Compound	Symmetry	Case	Method	Remark	Result	measured
Sn3Pd	Pmmn, No. 59	-	r²SCAN	-	maximum distance from Pd to its first-shell neighbors 2.803 Å	-
Ni2Sr2SiGe5	Amm2, No. 38	-	GGA-PBEsol	-	calculated bandgap energy 0.0 eV	-
Sn2Pb4S3Se3	Cm, No. 8	-1.5% biaxial strain in the (100) plane	GGA-PBEsol	-	E_strain 2.654 meV per atom; average in-plane normal stress (+ tensile, − compressive) -1.082 GPa	-
AgPdF4	C2/m, No. 12	-	SCAN+rVV10	-	formation energy per atom -1.4 eV per atom	-
Mg4SSe3	Amm2, No. 38	+3.6% biaxial strain in the (001) plane, other dimensions held	DD-r²SCANH	-	calculated bandgap energy 4.2 eV	-
Pd9MnTa2	I4/mmm, No. 139	+2.4% uniaxial strain along [100], other dimensions held	r²SCAN	not the ground state	mean distance to the closest neighbouring atom 2.760 Å; shortest Pd–neighbor distance in the first coordination shell 2.754 Å; maximum distance from Pd to its first-shell neighbors 2.869 Å	-
Sn2ZrS3Se3	R3, No. 146	-	RPA@r²SCAN	-	formation energy per atom -0.8 eV per atom	-
C10H5F5Fe	P21/m	-	rev-vdW-DF2	-	calculated bandgap energy 2.8 eV	-
Ti2AlCN2	I4mm	at 8 GPa	GGA-PBEsol	-	calculated bandgap energy 0.0 eV	-
Pb4Mg2Se5Te	P-3m1	on the lattice of Pb4Cd2Se5Te	HSE	-	calculated smallest direct gap 0.920 eV; arithmetic mean of the Voigt and Reuss shear moduli 26.70 GPa; polycrystalline Young's modulus (Hill) 67.48 GPa; c11 77.27 GPa; c12 30.77 GPa; c13 33.22 GPa	-
Ir3SiO8	Immm, No. 71	on the lattice of Ir3RuO8	r²SCAN+rVV10	-	DOS within ~0.4 eV of E_F 0.419 states/eV per atom	-
SnInO3	P-31m, No. 162	-1.6% biaxial strain in the (0001) plane	r²SCAN	-	calculated smallest direct gap 1.875 eV	-
W5AlTa4	P4/mmm, No. 123	-	HSE	-	cell volume per atom 16 Å³ per atom	-
hexagonal yttrium disilicide	-	+1% uniaxial strain along [0001]	mBEEF	-	cell volume per atom 19 Å³ per atom	unstrained YSi2 (P6/mmm): volume 17.53 Å³/atom (diffraction)
CuSrO2	Cmmm, No. 65	-	N12	-	calculated bandgap energy 0.0 eV	CuSrO2 (phase not stated): optical gap 1.8 eV (charge-transfer gap)
Ru2MnTi	P4/mmm, No. 123	-	MACE-MPA-0 (machine-learned potential)	without LO-TO splitting	highest-frequency Γ mode without LO–TO splitting 262 cm-1	-
CdTeMoO6	P2_12_12, No. 18	-	rVV10	-	calculated smallest direct gap 3.137 eV	CdTeMoO6 (tetragonal, P-421m): band gap 3.59 eV
AlWO4	Immm, No. 71	at 20 GPa	WC	doubtful: the cells may differ in a second way, such as a distortion that only some of them made, so their differences needn't come from the stated change	DOS within ~0.4 eV of E_F 0.464 states/eV per atom	-
xenon tetrafluoride (XeF4)	I4/m, No. 87	at 2 GPa	HSE06+D3	-	calculated smallest direct gap 5.204 eV	-
Ge6SnSe8	R-3, No. 148	+3.6% shear strain between [1-100] and [0001]	B3PW91	-	calculated bandgap energy 1.2 eV	-
lanthanum zirconate (La2Zr2O7)	Fd-3m, No. 227	+2.4% biaxial strain in the (111) plane	HSE	-	cell volume per atom 15 Å³ per atom	unstrained La2Zr2O7 (Fd-3m): volume 14.35 Å³/atom (diffraction)
Ni3Ir8	C2/m, No. 12	-	r²SCAN	-	shortest Ir–neighbor distance in the first coordination shell 2.633 Å; maximum distance from Ir to its first-shell neighbors 2.725 Å	-
RhPdBaGe2	F222, No. 22	at 0.5 GPa	r²SCAN	-	DOS within ~0.4 eV of E_F 0.521 states/eV per atom	-
HfZnCuLiS4	P222, No. 16	-	TPSS	-	hole effective mass m_h* harmonically averaged over directions 1.434 m0	-